| Formula | Space group | Functional | Volume per atom [Å3/atom] | experiment |
|---|---|---|---|---|
| SnGeSi2O8 | C2 | rigid-ion Morse (force field) | 20 | - |
| ordered Al1.5Ga0.5O3 | R3 | PBE | 9 | - |
| α-cristobalite SiO2 | P4_12_12 | MACE-MPA-0 (machine-learned potential) | 16 | volume = 14.35 Å³/atom (diffraction) |
| ordered HfTa0.5Nb0.5V4 | R3m | PET-MAD-S 1.6 (machine-learned potential) | 16 | - |
| In5GaTe2Se4 | Cm | PET-OMat-S+D3(BJ) (machine-learned potential) | 30 | - |
| LiH2N | Fddd | PBEsol | 8 | LiH2N (I-4): volume = 8.15 Å³/atom (diffraction) |
| hexagonal MoP | - | MACE-MPA-0 (machine-learned potential) | 14 | volume = 14.35 Å³/atom (diffraction) |
| titanium vanadium oxide TiVO4 | Pc | PBE | 10 | - |
| CrPS4 | C2/m | rev-vdW-DF2 | 20 | CrPS4 (C2): volume = 20.16 Å³/atom (diffraction) |
| barium zirconium aluminum silicide BaZrAl4Si4 | P2/m | vdW-DF-C09 | 21 | - |
| Al8C4S3O | R3m | MACE-MPA-0 (machine-learned potential) | 15 | - |
| Nb2O5 | C2/m | MACE-MPA-0 (machine-learned potential) | 19 | Nb2O5 (C2/c): volume = 11.91 Å³/atom (diffraction) |
| natroxalate (NaCO2) | - | r2SCAN | 12 | volume = 11.92 Å³/atom (295 K, diffraction) |
| zinc-blende SiGe | F-43m | PBEsol | 21 | - |
| BaPbZrSnO6 | Pmm2 | SevenNet-0 (machine-learned potential) | 15 | - |
| cobalt nickel silicide CoNi2Si6 | P-3m1 | PBE | 13 | - |
| tin lead selenide Sn3PbSe4 | Pm-3m | PBEsol | 27 | - |
| calcium beryllium germanide CaBe2Ge2 | P4/nmm | PET-OMAD-S (machine-learned potential) | 16 | volume = 16.03 Å³/atom (diffraction) |
| indium gallium selenide In2GaSe3 | Cm | PBE+D3(BJ) | 28 | - |
| HT-clinoenstatite MgSiO3 | - | MACE-MPA-0 (machine-learned potential) | 11 | MgSiO3 (Pbca): volume = 10.42 Å³/atom (diffraction) |
| MgZrSb2 | R-3m | PBE | 26 | - |
| copper titanium sulfide Cu4TiS4 | I-42m | PBEsol | 17 | - |
| Mg6SiSn2 | Immm | PET-OMAD-S (machine-learned potential) | 24 | - |
| ordered Ge1.5Si1.5N4 | C2 | LDA | 10 | - |
| LiAsSe2 | C2/m | PBEsol | 21 | LiAsSe2 (Cc): volume = 21.74 Å³/atom (100 K, diffraction) |
| cobalt titanium tin oxide Co2TiSnO6 | R3 | MACE-MPA-0 (machine-learned potential) | 11 | - |
| yttrium scandium aluminum nitride YScAl2N4 | R-3m | MACE-MPA-0+D3(BJ) (machine-learned potential) | 10 | - |
| scandium vanadium boride ScVB2 | Pmn2_1 | PET-OMAD-S (machine-learned potential) | 11 | - |
| ordered Cd0.5Zn0.5O | R3m | PBE | 15 | - |
| D022 VPd3 | I4/mmm | WC | 14 | volume = 14.34 Å³/atom (diffraction) |
| iron cobalt silicide FeCoSi4 | R-3m | SevenNet-l3i5 (machine-learned potential) | 13 | - |
| MoSSe | Pm | PBE+D3(BJ) | 18 | - |